{"formula": "TiCoNiSi6", "sg": "No. 156", "xc": "PBE", "N(E) within ~0.4 eV of E_F [states/eV per atom]": 0.292, "G_VRH [GPa]": 75.32, "E_Hill [GPa]": 192.2, "C11 [GPa]": 230.8, "C12 [GPa]": 115.2, "C13 [GPa]": 77.01}
{"formula": "NbW3", "sg": "No. 123", "xc": "MACE-MPA-0 (machine-learned potential)", "bulk modulus B_0 [GPa]": 329}
{"formula": "W2HfMoS4Se4", "sg": "No. 6", "case": "2D sheet, 1L nanosheet", "xc": "PBE+D3(BJ)", "remark": "doubtful", "WF [eV]": 5.6}
{"formula": "In2AsSb", "sg": "R-3m", "case": "(11-20) surface, 8.3 Å film", "xc": "PBE", "surface formation energy [J/m2]": 0.4}
{"formula": "KLaTi2O6", "sg": "No. 38", "xc": "MACE-MPA-0 (machine-learned potential)", "average volume per atom [Å3/atom]": 12}
{"formula": "AgAu3", "sg": "No. 164", "xc": "PBEsol", "ΔH_f [eV atom⁻¹]": 0.0}
{"formula": "NiAs-type PtBi", "sg": "No. 194", "case": "(11-20) facet, 6.5 Å slab", "xc": "r2SCAN", "remark": "doubtful: it includes the strain energy of another functional's geometry", "surface formation energy [J/m2]": 0.7}
{"formula": "Mg4H2O5", "sg": "P-3m1", "case": "sheet, 2 layers", "xc": "LDA", "electron band mass [mₑ]": 0.87}
{"formula": "B2 CoFe", "sg": "No. 221", "case": "(110) facet, 12.1 Å slab", "xc": "r2SCAN", "net magnetization [μB per atom]": 2.4}
{"formula": "Pt2NiCd", "sg": "No. 12", "xc": "LDA", "shortest interatomic distance d_min [Å]": 2.630}
{"formula": "ZrSe3", "case": "Cl_Se defect (4-fold site) in a sheet, on 1 of 24 sublattice sites", "xc": "PBEsol", "remark": "doubtful", "WF [eV]": 5.2}
{"formula": "Co4Pt3Cu5", "sg": "No. 25", "xc": "EAM (force field)", "G_VRH [GPa]": 48.59, "E_Hill [GPa]": 132.5, "maximum zone-centre vibrational frequency of the computational cell [cm^-1]": 282.8, "Hill-averaged Poisson ratio": 0.363, "longitudinal sound speed in the polycrystalline material [km/s]": 4.160, "speed of sound (shear waves, polycrystal) [km/s]": 1.926}
{"formula": "ilmenite ZnSnO3", "xc": "PBEsol", "ΔH_f [eV atom⁻¹]": -1.6}
{"formula": "SrSnNCl", "sg": "No. 160", "case": "Tl_Sr defect, with 25% thallium", "xc": "PBE", "computed largest E_g near the Fermi energy [eV]": 0.258, "computed electronic gap between occupied and empty levels [eV]": 0.000}
{"formula": "Sc3C2F", "sg": "No. 164", "case": "(11-20) facet, 9.9 Å slab", "xc": "vdW-DF2", "computed smallest direct gap [eV]": 0.582}
{"formula": "Ru", "sg": "Fm-3m", "xc": "PET-OMat-S (machine-learned potential)", "average volume per atom [Å3/atom]": 14, "expt.": "Ru (P63/mmc): volume = 13.55 Å³/atom (diffraction)"}
{"formula": "SnGeSb2Te5", "sg": "No. 8", "case": "(010) facet, 6.2 Å slab", "xc": "r2SCAN", "mean nearest-neighbor separation [Å]": 2.782, "vertical distance between the film's topmost and bottommost nuclei [Å]": 3.593, "shortest interatomic distance d_min [Å]": 2.695}
{"formula": "HfZrTiN3", "sg": "Imm2", "case": "neutral Ti-on-Hf antisite, 30-atom cell, from the pure elements", "xc": "r2SCAN+SOC", "remark": "doubtful: it includes the strain energy of another functional's geometry", "E_f [eV]": 0.0}
{"formula": "Hf2Ta3C5", "sg": "I4/mmm", "xc": "MACE-MPA-0 (machine-learned potential)", "remark": "without LO-TO splitting", "highest phonon wavenumber at q = 0 (without LO–TO splitting) [cm^-1]": 618}
{"formula": "AgAl", "sg": "P-6m2", "xc": "PBE", "N(E) within ~0.4 eV of E_F [states/eV per atom]": 0.267}
{"formula": "CoCu", "sg": "P-6m2", "case": "(11-20) surface, 7.4 Å film", "xc": "PBE", "N(E) within ~0.2 eV of E_F [states/eV per atom]": 1.043, "near-E_F spin polarization [%]": -73.85, "maximum site-projected spin moment [μ_B]": 1.856}
{"formula": "NiAuCu2In2", "sg": "P3m1", "case": "(11-20) surface, 4.4 Å film", "xc": "r2SCAN", "WF [eV]": 4.4}
{"formula": "GaInSb2", "sg": "No. 156", "case": "Si_Ga defect, with 11.1% silicon", "xc": "LDA", "N(E) within ~0.4 eV of E_F [states/eV per atom]": 0.126}
{"formula": "GaAlAsBi", "sg": "R3m", "case": "(11-20) surface, 8.4 Å film", "xc": "PBE+D4", "computed smallest direct gap [eV]": 0.811}
{"formula": "LiRh2As", "sg": "No. 225", "case": "(110) facet, 4.1 Å slab", "xc": "BLYP", "N(E) within ~0.2 eV of E_F [states/eV per atom]": 0.836}
{"formula": "Al2SeS", "sg": "No. 187", "case": "neutral Al_S defect, 32-atom supercell", "xc": "PBE+D3(BJ)", "remark": "doubtful: the moment doesn't fit the electron count, so bands are partly filled on this k-mesh", "total spin moment m_s of the cell [μ_B]": 0.812, "maximum site-projected spin moment [μ_B]": 0.048}
{"formula": "AlIn", "sg": "No. 123", "xc": "LDA", "average volume per atom [Å3/atom]": 21}
{"formula": "MnCu2", "sg": "P-3m1", "xc": "MACE-MPA-0 (machine-learned potential)", "ΔH_f [eV atom⁻¹]": 0.1}
{"formula": "Bi2SbAsS4I4", "sg": "No. 6", "xc": "PBE+D3(BJ)", "ΔH_f [eV atom⁻¹]": -0.5}
{"formula": "GeSiO4", "sg": "No. 65", "case": "(010) facet, 12.4 Å slab", "xc": "PBEsol", "CBM depth below vacuum [eV]": 5.9}
{"formula": "rock-salt TlCl", "case": "neutral Cu_i defect, 32-atom supercell, Tl-rich conditions", "xc": "PBEsol", "remark": "doubtful", "E_f [eV]": 1.8}
{"formula": "SnGeSeTe", "sg": "Pm", "case": "sheet, 1 layer", "xc": "PBE", "remark": "doubtful: it includes the strain energy of another functional's geometry", "ΔH_f [eV atom⁻¹]": -0.2}